Simulation summary

* GaInS3 (space group Cm), under biaxial strain of -0.75% in the (010) plane: HSE06@PBE computed electronic band gap 2.0 eV; vs expt.: unstrained GaInS3 (P61): band gap 2.73 eV (imaging spectroscopic ellipsometry)
* Ag5HgO6Sb (space group P-31c), under biaxial strain of -3.6% in the (11-20) plane: MACE-MPA-0 (machine-learned potential) ΔE vs. the undeformed cell 13.64 meV atom⁻¹, ⟨σ∥⟩ (tension positive) -3.748 GPa
* AgAlTe2O8 (space group P2/c): r2SCAN mean Te-site bond distance (CN = 6) 1.969 angstrom
* W2MoSi6 (space group C222), -1.5% uniaxial strain along [001]: HSE06 computed Eg (direct) 0.900 eV
* ThMn12-type Be12Ti: TPSS N(E) within ~0.4 eV of EF 0.218 states/eV per atom
* TaAs (space group I41md): HSE03 computed electronic band gap 0.0 eV
* Cd3ZnS4 (space group Pm): PET-MAD-S 1.6 (machine-learned potential) E_form -0.9 eV atom⁻¹
* Sr2HfZrO6 (space group I4/m): MACE-MPA-0 (machine-learned potential) cell volume per atom 14 A^3/atom
* Se4SnZr (space group P-3m1), under biaxial strain of -2% in the (0001) plane: PBE+D3(BJ) ΔE vs. the undeformed cell 8.954 meV atom⁻¹, ⟨σ∥⟩ (tension positive) -2.729 GPa
* CsLaZr2O6 (space group Amm2), -3% uniaxial strain along [010]: PBEsol computed Eg (direct) 3.286 eV
* Li4MnCo3O8 (space group R-3m), -2% biaxial strain in the (0001) plane: PBE magnetic moment 0.1 μB per atom
* ordered InCl0.5Br0.5, 2D sheet: PBE (remark: doubtful) VBM depth below vacuum 4.9 eV